Calculated properties

We ran DFT (PBEsol) on a Bi dopant on a Mg site (Bi_Mg) (site 3 of 3) in Mg3Cd3S5Se (No. 6) (1 in 6) (remark: doubtful: the moment doesn't fit the electron count, so bands are partly filled on this k-mesh) and found that its calculated widest gap near the Fermi level is 1.158 eV and its calculated gap between filled and empty levels is 0.000 eV.
We ran optPBE-vdW on a neutral Cu-site vacancy (V_Cu) in Hf4PdCu (No. 65) (36-atom cell) and found that its density of states within about 0.4 eV of the Fermi level is 0.664 states/eV per atom.
When a Pb dopant on a Sb site (Pb_Sb) (site 2 of 3) in La2Pd3AuSb4 (No. 21) (1 in 12) is calculated with r2SCAN meta-GGA, the density of states within about 0.4 eV of the Fermi level is 0.369 states/eV per atom.
We ran HSE06 hybrid DFT on a (110) slab of Ga2NP (No. 26) (12.1 Å film) and found that its electron affinity is 3.77 eV.
When AgAu3Hg4S4 (No. 2) is calculated with r2SCAN meta-GGA, the calculated band gap is 0.94 eV.
When a (11-20) slab of BaSrIrGa (No. 160) (6.5 Å film) is calculated with HSEsol+SOC, the density of states within about 0.2 eV of the Fermi level is 0.632 states/eV per atom.
We ran r2SCAN+SOC on neutral antisite Y on the Cu sublattice (Y_Cu) in Mg11YCu (No. 12) (52-atom cell) and found that its density of states within about 0.4 eV of the Fermi level is 0.448 states/eV per atom.
When a Re dopant on a Cd site (Re_Cd) in cadmoselite (CdSe) (1 in 18) is calculated with DFT-LDA (remark: doubtful: it includes the strain energy of another functional's geometry), the substitution energy is 4.42 eV.
When Pd2Si (No. 189) is calculated with OFR2, the volume is 14.0 Å³/atom. In experiments on it, the volume is 13.94 Å³/atom (diffraction).
We ran DFT-LDA on Se substituting for As in In2PAs (P4/mmm) (1 in 8) (remark: doubtful: it includes the strain energy of another functional's geometry) and found that its substitution energy is -1.08 eV.
When a neutral Au-site vacancy (V_Au) in Hf3IrAu2Al3 (No. 157) (27-atom cell, from the pure elements) is calculated with r2SCAN meta-GGA, the formation energy is 3.29 eV.
We ran r2SCAN meta-GGA on a (110) slab of ScPdNiGa (No. 216) (4.3 Å film) and found that its work function is 3.58 eV.